## cubic CoSe$_{2}$
BLYP results
net magnetic moment: 0.33 μB per atom

## Nb$_{5}$Si$_{3}$ (I4/mcm)
PBE+D3 results
formation energy: -0.75 eV per atom
measured: formation enthalpy -451.87 kJ/mol, or -0.58542 eV/atom (298 K)

## CaZn2N2 (P-3m1), on the r2SCAN structure
PBEsol-1/2 results
calculated least direct gap: 2.49 eV
measured: band gap 1.92 eV (trigonal, isostructural to CaMg2N2, ceramic, 300 K, photoluminescence)

## Ag$_{5}$IO$_{6}$ (R$\bar{3}$c)
HSE06, corrected for spin-orbit coupling results
calculated band gap: 1.11 eV
measured: band gap 1.4 eV (optical)

## Gd$_{4}$GaSbS$_{9}$ (Aea2)
r2SCAN+rVV10 results
lattice constant a: 13.552 Å
lattice constant b: 13.896 Å
lattice constant c: 14.109 Å
measured: a = 13.573, b = 13.896, c = 14.098 Å (293 K, diffraction, on the paper's own axes)

## EuCd$_{2}$P$_{2}$ (P$\bar{3}$m1)
revPBE+D3 results
spin moment of Eu: 6.74 μB

## Ba2CuTeO6 (C2/m)
optB86b-vdW results
remark: without LO-TO splitting
highest zone-center phonon frequency: 641 cm⁻¹

## hexagonal La$_{2}$O$_{2}$S
HSE06+D3 results
lattice constant a: 4.002 Å
lattice constant c: 6.862 Å
measured: a = 4.051, c = 6.943 Å (hexagonal)